Simulation summary

* 2H-lead diiodide (space group P-3m1, no. 164), (0001)-plane biaxial strain: -1.2%: PBE+D3(BJ) theoretical E_g^dir 2.202 eV; vs measured: unstrained PbI2 (hexagonal, P-3m1): band gap = 2.3 eV (300 K, direct)
* TiRu3O8 (space group P2/m, no. 10): SevenNet-l3i5 (machine-learned potential) wavenumber of the lowest-lying optical phonon at the Brillouin zone centre (negative if imaginary) 64.42 cm-1
* InBP2 (space group P-4m2): PBEsol wavenumber of the lowest-lying optical phonon at the Brillouin zone centre (negative if imaginary) 38.66 cm-1
* L12 FeNi3 (space group Pm-3m): r²SCAN elastic-constant Debye temperature T_D 513.8 K; vs measured: FeNi3 (phase not stated): Debye temperature = 400 K (calorimetric, approximate value, specific heat)
* breithauptite (nickel antimonide) (space group P6_3/mmc, no. 194): PBEsol ρλ figure of merit for basal-plane transport 9.421 10⁻¹⁶ Ω m², ρ × λ parallel to the c axis 10.30 10⁻¹⁶ Ω m²
* HfSnGe2O8 (space group I-4m2, no. 119): PBE formation energy per atom -2.00 eV atom⁻¹
* TaSiC2 (space group P63mc): PBEsol D_calc 7.966 g/cm³, mean distance to the closest neighbouring atom 1.954 Å, lattice parameter along the a axis 3.188 Å, lattice constant c 11.04 Å, ⟨d_NN⟩ (Ta site, 4-fold coordination) 2.068 Å
* NaLi5P2 (space group P3m1, no. 156), ε_biax = +2% in the (0001) plane, all other strains zero: HSE06@PBE theoretical E_g^dir 2.437 eV
* GeSi3O8 (space group Pmmm): SevenNet-l3i5 (machine-learned potential) wavenumber of the lowest-lying optical phonon at the Brillouin zone centre (negative if imaginary) 191.4 cm-1
* hafnium dioxide (space group Pca2_1, no. 29): PBE cell volume per atom 11.1 A^3/atom; vs measured: HfO2 (P21/c): volume = 11.53 Å³/atom (diffraction)
* Sr2TiMnO6 (space group P4/mmm, no. 123), uniaxially strained by -1.2% along [110]: PBEsol (remark: not the ground state) lattice parameter along the a axis 3.832 Å, lattice constant c 7.656 Å, D_calc 5.525 g/cm³, mean distance to the closest neighbouring atom 2.053 Å, minimum first-shell distance around Ti 1.916 Å, longest Ti bond length in the first coordination shell 1.961 Å
* Ba5Nb4MnO15 (space group R-3m, no. 166): r²SCAN magnetic moment per atom 0.22 μB/atom
* Ni3GeO4 (space group Cm, no. 8), uniaxially strained by +1% along [001]: r2SCAN+rVV10 magnetic moment per atom 0.75 μB/atom
* BaCaAu2Si2 (space group Pmm2, no. 25): PET-MAD-S 1.6 (machine-learned potential) formation energy per atom -0.65 eV atom⁻¹
* Mo2CoNi (space group P4/mmm, no. 123): PET-OMat-S (machine-learned potential) (remark: without LO-TO splitting) ω_max(Γ) 232 cm-1
* Ti2GeSi3 (space group Aem2, no. 39), in the unit cell of W2GeSi3: r²SCAN density of states within about 0.4 eV of the Fermi energy 0.707 states/eV per atom
* Cd6S5Se (space group P3m1, no. 156), (10-10)-plane biaxial strain: +1.6%: Stillinger-Weber (force field) cell volume per atom 25.9 A^3/atom
* Zr3Si3N8 (space group Pm): PBE cell volume per atom 13.8 A^3/atom
* MnFeNi6 (space group Cmmm, no. 65): SevenNet-0 (machine-learned potential) formation energy per atom -0.04 eV atom⁻¹
* CsRbMnHgF6 (space group P4/nmm, no. 129): HSEsol largest atomic spin magnetic moment 3.012 μ_B
* Nb2CoAl (space group F-43m, no. 216): PBE cell volume per atom 15.6 A^3/atom
* GeMnAlO4 (space group Pnma, no. 62): PBE+U lattice parameter along the a axis 9.744 Å, b-axis lattice constant 6.223 Å, lattice constant c 5.453 Å
* Sc3CoC4 (space group Immm, no. 71): LDA formation energy per atom -0.60 eV atom⁻¹
* silicon carbide (space group P3m1, no. 156): LDA density of states within about 0.2 eV of the Fermi energy 0.264 states/eV per atom